First-principles data

At the GGA-PBEsol level, the (110) surface of zinc-blende SiGe (F-43m) (7.8 Å film, hydrogen-capped) shows a film thickness t between the outermost non-hydrogen atom centers of 5.818 angstrom and a closest contact distance among atoms other than hydrogen of 2.382 angstrom. According to GGA-PBE, fluorine at the oxygen position (next to 3 Mg and 1 Zn) in magnesium zinc oxide (MgZnO2) (No. 160) (+3% biaxial strain in the (0001) plane (cubic {111}), 12.5% F substitution) has an a-axis length of 3.369 angstrom, a unit cell dimension c of 15.91 angstrom, a mean dopant–neighbour distance over the 4 closest atoms of 2.173 angstrom and a relative variation of the volume per atom of 2.092 %. At the WC level, L12 Ni3Ga shows a net spin moment of 0.19 μ_B/atom. Measurements on Ni3Ga (Pm-3m) find a saturation moment per atom of 0.029 μB (doped with 0.1 at.% Fe; printed per Fe atom, magnetization). At the HSE level, an isolated sheet of titanium trisulfide (No. 11) (number of layers: 2) shows a calculated band gap Eg of 1.12 eV. In the lab, bulk TiS3 (P21/m) shows a band gap of 1.0 eV.